crystal	space group	case	method	remark	volume [Å³/atom]	observed
Hf₂Zr₂Se₇Te	Cm	at 1.5 GPa	HSE06+D3(BJ)	-	23.5	-
Al7As4Sb3	R3	+2.4% uniaxial strain along [0001]	MACE-MPA-0 (machine-learned potential)	-	26.1	-
BiMnO₃	R3	-	DFT (PBEsol)	not the ground state	11.9	-
V5RuGe2	P-4m2	-2.4% uniaxial strain along [100]	MACE-MPA-0 (machine-learned potential)	-	13.1	-
Mo2N	I41/amd	-	MACE-MPA-0 (machine-learned potential)	-	12.3	volume 11.76 Å³/atom (diffraction)
Hf₂O₃	C2/m	-	PET-OMAD-S (machine-learned potential)	-	12.5	-
Ti5MoRh4	P4/mmm	-	DFT (r2SCAN)	-	14.9	-
Ti₈NiZn₃	P4/mmm	-	r²SCAN+rVV10	-	15.5	-